DFT results

| formula | space group | case | observed | theory | remark | result |
|---|---|---|---|---|---|---|
| Ba3Ag2 | R-3 | Au substituting for Ag, 1 in 12 | - | DFT (PBEsol) | - | substitution energy E<sub>sub</sub> -1.0 eV |
| KIrS<sub>2</sub>(11-20) surface | R3m, #160 | 5.5 Å film | - | r2SCAN+SOC | doubtful: it includes the strain energy of another functional's geometry | E<sub>surf</sub> 0.9 J m-2 |
| Ca<sub>3</sub>ScCoO<sub>6</sub> | R-3c, #167 | substitutional Mg impurity at the Co site, 1 in 4 | - | r2SCAN meta-GGA | doubtful | substitution energy E<sub>sub</sub> 2.0 eV |
| NiSi | Pmmn, #59 | substitutional In impurity at the Si site, 1 in 16 | - | HSE03 | - | near-Fermi-level density of states (DOS, window half-width ≈ 0.4 eV) 0.209 states/eV per atom |
| HfTi2VO8 | Cm | neutral O vacancy (site 3 of 8), 36-atom cell | - | DFT (PBEsol) | - | total magnetization of the cell 5 Bohr magnetons; largest local magnetic moment (spin contribution) 1.151 Bohr magnetons |
| Ca<sub>3</sub>Cu<sub>4</sub>Si<sub>2</sub> | C2/m, #12 | - | - | SG4 | - | near-Fermi-level density of states (DOS, window half-width ≈ 0.2 eV) 0.420 states/eV per atom |
| Mg<sub>2</sub>SiO<sub>4</sub> | P-3m1, #164 | substitutional Sc impurity at the Mg site (site 1 of 2), 1 in 8 | - | DFT (PBEsol) | - | substitution energy E<sub>sub</sub> 0.2 eV |
| WMoS3Se | C2/m | sheet, 3 layers | - | r2SCAN+D3(BJ) | - | calculated minimum vertical band gap 1.602 eV |
| Pb<sub>3</sub>SSe<sub>2</sub> | P2<sub>1</sub>/m, #11 | - | - | DFT (PBEsol) | - | V/N 27 Å³/atom |
| WRhPt<sub>3</sub>Ni | Cmcm, #63 | - | - | DFT (PBEsol) | - | Debye temperature from elastic wave velocities 325.3 K |
| ZrTeHI | R3m, #160 | two-dimensional crystal, 1 layer | - | rVV10 | - | electron band mass 1.44 m₀ |
| scheelite-type LuVO<sub>4</sub> | I4<sub>1</sub>/a, #88 | - | LuVO4 (I41/amd): volume = 12.80 Å³/atom (298 K, diffraction) | DFT (PBEsol) | - | V/N 11 Å³/atom |
| TiTcCoSn | F-43m | - | - | r2SCAN meta-GGA | doubtful: the gap is so narrow that the bands may be crossed or inverted | calculated bandgap energy 0.0 eV |
| HfV<sub>2</sub>SnS<sub>8</sub> | Pm, #6 | two-dimensional crystal, 1 layer | - | rVV10 | - | calculated bandgap energy 0.0 eV |
| Cs<sub>2</sub>Cu<sub>2</sub>SSe(010) surface | Amm2, #38 | 5.4 Å film | - | DFT (PBEsol) | - | electron affinity (EA) 0.9 eV |
| Sb<sub>2</sub>S<sub>2</sub>Se | C2/m, #12 | substitutional As impurity at the S site (3-fold site), 1 in 12 | - | DFT-LDA | - | substitution energy E<sub>sub</sub> 1.0 eV |
| LaYInGa | P4mm | (110) surface, 13.0 Å film | - | DFT-LDA | - | workfunction 3.7 eV |
| InGa<sub>2</sub>Al<sub>3</sub>Sb<sub>6</sub> | Pm, #6 | substitutional Tl impurity at the Ga site (site 1 of 2), 1 in 8 | - | SG4 | - | calculated largest E<sub>g</sub> near the Fermi energy 0.449 eV; calculated energy separation between the highest filled and lowest empty states 0.449 eV |
| LiCd<sub>2</sub>La<sub>3</sub>Pd<sub>3</sub> | Amm2, #38 | - | - | PET-OMAD-S (machine-learned potential) | - | V/N 23 Å³/atom |
| TaNb<sub>3</sub>Se<sub>8</sub> | P-3m1, #164 | - | - | rVV10 | - | calculated bandgap energy 0.0 eV |
| In<sub>3</sub>GaSb<sub>4</sub> | Fmm2, #42 | - | - | r2SCAN meta-GGA | - | V/N 34 Å³/atom |
| PtAg(110) surface | P4/nmm, #129 | 3.9 Å film | - | HSE06 hybrid DFT | - | workfunction 5.1 eV |
| La<sub>2</sub>AgAuSi<sub>2</sub> | C2/m, #12 | - | - | PET-OMAD-S (machine-learned potential) | - | ΔH<sub>f</sub> -0.7 eV per atom |
| HfZrV<sub>4</sub> | F-43m, #216 | neutral vanadium vacancy, 24-atom cell | - | DFT-LDA | - | near-Fermi-level density of states (DOS, window half-width ≈ 0.4 eV) 1.716 states/eV per atom |
| Au<sub>13</sub>In<sub>3</sub> | P-6m2, #187 | substitutional Mg impurity at the In site (site 1 of 2), 1 in 6 | - | DFT (PBEsol) | doubtful | substitution energy E<sub>sub</sub> -1.1 eV |
| NaTaN<sub>2</sub>(110) surface | I-42d, #122 | 7.5 Å film | - | GW (G0W0 from r2SCAN) | - | calculated minimum vertical band gap 2.538 eV |
| HfIr<sub>2</sub>In(100) surface | I4/mmm, #139 | 6.4 Å film | - | r2SCAN meta-GGA | - | workfunction 4.3 eV |
| ScSe | P6<sub>3</sub>/mmc, #194 | neutral Se vacancy (site 2 of 2), 32-atom cell | - | r2SCAN meta-GGA | - | near-Fermi-level density of states (DOS, window half-width ≈ 0.4 eV) 0.516 states/eV per atom |
| Ga<sub>2</sub>Al<sub>2</sub>P<sub>3</sub>As | P3m1, #156 | - | - | r2SCAN meta-GGA | - | calculated bandgap energy 1.7 eV |
| ZnIn<sub>2</sub>SSe<sub>3</sub> | P1, #1 | substitutional I impurity at the Se site (site 2 of 3), 1 in 15 | - | DFT-LDA | - | calculated largest E<sub>g</sub> near the Fermi energy 0.898 eV; calculated energy separation between the highest filled and lowest empty states 0.000 eV |
| Au<sub>5</sub>Cu(10-10) surface | P-62m, #189 | 12.7 Å film | - | HSE06 hybrid DFT | doubtful | workfunction 4.8 eV |
| Co3Zn | P-6m2 | (11-20) surface, 7.5 Å film | - | DFT (PBEsol) | - | total magnetic moment per atom 1.2 μ_B/atom |